First-principles data

* monoclinic ordered Hf2In0.5Ga0.5 [C2/m, monoclinic]: PBEsol volume per atom 20.1 Å³/atom
* tetragonal YLaO2H2 [P-4m2, tetragonal], superlattice period 2 + 2: r²SCAN volume per atom 13.7 Å³/atom
* trigonal TaSiGe [P3212, trigonal]: HSE06 volume per atom 15.2 Å³/atom
* tetragonal TiAg2 intermetallic [P4/nmm, tetragonal]: optB88-vdW volume per atom 17.4 Å³/atom
* RaGa2H6 [R3m]: PET-MAD-S 1.6+D3(BJ) (machine-learned potential) volume per atom 17.1 Å³/atom
* rhombohedral sodium rubidium thallium fluoride (NaRb2TlF6) [R-3, rhombohedral], (0001) biaxial strain, ε = -1.5%: LDA volume per atom 15.8 Å³/atom
* monoclinic Sc2Te2Se [Cc, monoclinic]: HSE06 volume per atom 28.2 Å³/atom
* tetragonal BeMgGe2P4 [I-4, tetragonal], (001) biaxial strain, ε = -3.6%: r²SCAN volume per atom 18.9 Å³/atom
* tetragonal Ta2Al3 intermetallic [P4/m, tetragonal]: PET-MAD-S 1.6 (machine-learned potential) volume per atom 16.1 Å³/atom
* tetragonal yttrium rhodium germanide (YRhGe3) [I4mm, tetragonal]: r²SCAN volume per atom 18.9 Å³/atom
* CdBr2 [P3m1]: LDA volume per atom 27.4 Å³/atom
* rock-salt HfC [Fm-3m], +1.5% uniaxial strain along [110]: HSE06 volume per atom 12.6 Å³/atom
* tetragonal Cd2InTlF4Cl2 [I4mm, tetragonal], 4 GPa: PET-OMat-S (machine-learned potential) volume per atom 20.4 Å³/atom
* orthorhombic Cu3Au3Ti2ZrHf3 [Cmm2, orthorhombic], under uniaxial strain of +2.4% in the [001] direction: CHGNet 0.3.0 (machine-learned potential) volume per atom 17.8 Å³/atom
* Cu3In [Pm-3m]: MS2 volume per atom 13.6 Å³/atom
* orthorhombic ordered ZnS0.4Te0.6 [Imm2, orthorhombic]: Stillinger-Weber (force field) volume per atom 24.9 Å³/atom
* InGa3PSb3 [P3m1], -2% uniaxial strain along [1-100]: PBEsol volume per atom 27.5 Å³/atom
* monoclinic SnSiGe5C [Cm, monoclinic]: r²SCAN volume per atom 20.6 Å³/atom
* rhombohedral titanium fluoride (TiF) [R-3m, rhombohedral], (0001) biaxial strain, ε = -1%: rVV10 volume per atom 13.2 Å³/atom
* hexagonal In3As2Sb [P63mc, hexagonal]: PET-OMat-S (machine-learned potential) volume per atom 32.0 Å³/atom
* rhombohedral cesium gold fluoride (CsAuF6) [R-3m, rhombohedral], (0001) biaxial strain, ε = -0.5%: r²SCAN+SOC volume per atom 18.4 Å³/atom
* rhombohedral Ga4InP2As3 [R3m, rhombohedral]: r²SCAN volume per atom 22.8 Å³/atom
* monoclinic ordered In0.5Ga0.5At3 [C2, monoclinic]: rVV10 volume per atom 41.4 Å³/atom
* Cu3SbS4 [P-43m]: optB88-vdW volume per atom 20.5 Å³/atom; vs lab value: Cu3SbS4 (I-42m): volume 19.49 Å³/atom (diffraction)
* cubic TiRh7 intermetallic [Fm-3m, cubic], (001) biaxial strain, ε = +1%: LDA volume per atom 13.5 Å³/atom
* wurtzite ZnS, under uniaxial strain of +1.5% in the [1-100] direction: Stillinger-Weber (force field) volume per atom 19.8 Å³/atom; vs lab value: unstrained ZnS (P63mc): volume 19.81 Å³/atom (diffraction)
* orthorhombic Hf3Zr2TiSn2 intermetallic [Fmmm, orthorhombic]: r²SCAN+SOC volume per atom 21.2 Å³/atom
* orthorhombic strontium lead oxide (Sr3PbO4) [Amm2, orthorhombic], (100) biaxial strain, ε = +1.5%: r²SCAN+rVV10+SOC volume per atom 17.5 Å³/atom
* orthorhombic ordered In0.5Al0.5Sb [Pmn21, orthorhombic]: PET-OMAD-S (machine-learned potential) volume per atom 31.7 Å³/atom
* triclinic yttrium aluminum indium iodide (Y2AlInI8) [P-1, triclinic]: rVV10 volume per atom 41.6 Å³/atom
* La2InSi [Fm-3m]: PBEsol volume per atom 26.9 Å³/atom
* tetragonal TiCu3In4 intermetallic [P4/mmm, tetragonal]: PBEsol volume per atom 17.0 Å³/atom